{"formula": "CaMgBiCl", "sg": "R-3m", "xc": "r2SCAN+D4", "formation energy from the elements [eV/atom]": -1.4}
{"formula": "InGa5Sb6", "sg": "P3m1", "case": "-2% biaxial strain in the (10-10) plane", "xc": "DFT (r2SCAN)", "cell length c [Å]": 21.24, "D_calc [g/cm³]": 5.688, "avg. NN distance r_NN [Å]": 2.641, "smallest first-neighbour distance of indium [Å]": 2.740, "largest In–ligand distance in the first coordination shell [Å]": 2.786, "strain along the (10-10) plane normal [%]": 1.312}
{"formula": "TiTaGe", "sg": "I4/mmm", "xc": "DFT (r2SCAN)", "formation energy from the elements [eV/atom]": -0.5}
{"formula": "BiAlO3", "sg": "P4mm", "case": "under an applied pressure of 20 GPa", "xc": "mBEEF", "atomic volume [Å3/atom]": 10}
{"formula": "VNi5", "sg": "P-62m", "xc": "RPA@r2SCAN", "formation energy from the elements [eV/atom]": -0.1}
{"formula": "NaKCd2As2", "sg": "P4mm", "xc": "DFT-PBEsol", "theoretical VBM–CBM gap [eV]": 0.0}
{"formula": "Cs5F4Cl", "sg": "C2/m", "case": "under +3.38% shear between [100] and [010]", "xc": "hybrid DFT (HSE06)", "theoretical VBM–CBM gap [eV]": 6.5}
{"formula": "monoclinic barium carbonate", "xc": "DFT (r2SCAN)", "atomic volume [Å3/atom]": 16, "experimental value": "BaCO3 (Pnma): volume 15.22 Å³/atom (diffraction)"}
{"formula": "Cs2KCo3Se6", "sg": "C2/m", "xc": "PET-OMat-S (machine-learned potential)", "formation energy from the elements [eV/atom]": -0.5}
{"formula": "CsRbSe2", "sg": "Pmc2_1", "xc": "MGGAC", "m_e* [m_e]": 1.34}
{"formula": "TaTiWMo", "sg": "F-43m", "xc": "DFT (r2SCAN)", "ρ(300 K) [uOhm cm]": 14}
{"formula": "Ta5Mo2", "sg": "R-3m", "xc": "DFT (r2SCAN)", "atomic volume [Å3/atom]": 17}
{"formula": "BaZnOSe", "sg": "Cmcm", "xc": "EV93", "m_e* [m_e]": 0.25}
{"formula": "Hf2N2S", "sg": "I4/mmm", "xc": "hybrid DFT (HSE06)", "theoretical VBM–CBM gap [eV]": 2.5}
{"formula": "pyrochlore Lu2V2O7", "sg": "Fd-3m", "case": "at 3 GPa", "xc": "DFT (r2SCAN)", "a-axis lattice constant [Å]": 9.855, "D_calc [g/cm³]": 7.826, "avg. NN distance r_NN [Å]": 1.979, "smallest first-neighbour distance of lutetium [Å]": 2.134, "largest Lu–ligand distance in the first coordination shell [Å]": 2.134, "volume change [%]": -1.329, "experimental value": "Lu2V2O7 (Fd-3m) at ambient pressure: a = 9.933 Å (X-ray diffraction)"}
{"formula": "SrAu2PdGe", "sg": "Imm2", "xc": "DFT-PBEsol", "electronic DOS in a window of about ±0.2 eV centered on the Fermi energy [states/eV per atom]": 0.425, "arithmetic mean of the Voigt and Reuss shear moduli [GPa]": 24.57, "modulus of elasticity (Hill average) [GPa]": 67.71, "direction-averaged Drude plasma frequency [eV]": 4.816, "ρ × λ (directional average) [10⁻¹⁶ Ω m²]": 15.18, "ν (Hill average)": 0.378}
{"formula": "Mg2Sc2Pd", "sg": "I4/mmm", "xc": "PET-OMAD-S (machine-learned potential)", "elastic constant C44 [GPa]": 45.07, "ν (Hill average)": 0.288, "polycrystalline longitudinal sound velocity [km s⁻¹]": 4.904, "v_t (polycrystal) [km s⁻¹]": 2.676, "Debye characteristic temperature from elastic data [K]": 323.7}
{"formula": "Cs2PbCl2At2", "sg": "I4/mmm", "case": "+2% strain along the [110] axis, no transverse cell relaxation", "xc": "DFT (LDA)", "total energy per atom referenced to zero strain [meV per atom]": 1.854, "σ_uniaxial (tensile > 0) [GPa]": 0.700}
{"formula": "Cd2La3In", "sg": "P4/mmm", "xc": "DFT-PBEsol", "elastic constant C44 [GPa]": 29.65, "direction-averaged Drude plasma frequency [eV]": 3.568, "free-carrier plasma energy in the ab plane [eV]": 3.476, "c-axis unscreened plasma energy [eV]": 3.746, "ρ × λ (directional average) [10⁻¹⁶ Ω m²]": 15.55, "basal-plane ρλ [10⁻¹⁶ Ω m²]": 14.53}
{"formula": "IrRhPt10", "sg": "I4/mmm", "case": "(001)-plane biaxial strain: -1.5%", "xc": "DFT (r2SCAN)", "strain along the (001) plane normal [%]": 1.880}
{"formula": "Y2MnFe3Al4C2", "sg": "Fmmm", "xc": "hybrid DFT (HSE06)", "lowest q = 0 optical phonon frequency ν_opt (minus sign if imaginary) [cm-1]": 95.35}
{"formula": "CaRh3InGe", "sg": "P-6m2", "xc": "PET-MAD-S 1.6 (machine-learned potential)", "formation energy from the elements [eV/atom]": -0.6}
{"formula": "K3RbMg4Bi4", "sg": "I4mm", "xc": "DFT-PBEsol", "formation energy from the elements [eV/atom]": -0.5}
{"formula": "AlB4P3As2", "sg": "R3m", "case": "under an applied pressure of 3 GPa", "xc": "GFN1-xTB (tight binding)", "atomic volume [Å3/atom]": 14}
{"formula": "Nb3Ni2", "sg": "I4/mmm", "xc": "hybrid DFT (HSE06)", "formation energy from the elements [eV/atom]": -0.1}
{"formula": "CoIrGe2", "sg": "Pmn2_1", "case": "+2% strain along the [010] axis, no transverse cell relaxation", "xc": "DFT (LDA)", "theoretical VBM–CBM gap [eV]": 0.0}
{"formula": "Zn2PbSiN4", "sg": "Pm", "xc": "PET-OMAD-S (machine-learned potential)", "arithmetic mean of the Voigt and Reuss shear moduli [GPa]": 54.90, "modulus of elasticity (Hill average) [GPa]": 144.5, "ν (Hill average)": 0.316, "polycrystalline longitudinal sound velocity [km s⁻¹]": 5.403, "v_t (polycrystal) [km s⁻¹]": 2.801, "Debye characteristic temperature from elastic data [K]": 402.0}
{"formula": "zinc telluride (ZnTe)", "sg": "P6_3mc", "case": "under an applied pressure of 1 GPa", "xc": "DFT-PBEsol", "remark": "without LO-TO splitting", "highest-frequency Γ mode without LO–TO splitting [cm-1]": 206, "experimental value": "ZnTe (F-43m) at ambient pressure: highest zone-centre phonon 176.8 cm⁻¹ (inelastic neutron scattering at room temperature)"}
{"formula": "Ga2Te2S", "sg": "Cc", "xc": "r2SCAN+D3(BJ)", "remark": "doubtful: it includes the strain energy of another functional's geometry", "formation energy from the elements [eV/atom]": -0.6}
{"formula": "Ba2Y2Zn3Ag5", "sg": "P1", "xc": "DFT (r2SCAN)", "atomic volume [Å3/atom]": 25}
{"formula": "Ti3Ru", "sg": "Fm-3m", "xc": "LAK", "remark": "doubtful: the cells may be in different spin or electronic states, so their differences needn't come from the stated change", "formation energy from the elements [eV/atom]": -0.3}
{"formula": "Ga7AlN5As3", "sg": "P3m1", "case": "(0001)-plane biaxial strain: -1.5%", "xc": "HSEsol", "electronic DOS in a window of about ±0.4 eV centered on the Fermi energy [states/eV per atom]": 0.055, "total energy per atom referenced to zero strain [meV per atom]": 5.835, "average in-plane stress (σ_xx + σ_yy)/2 (tensile > 0) [GPa]": -4.368}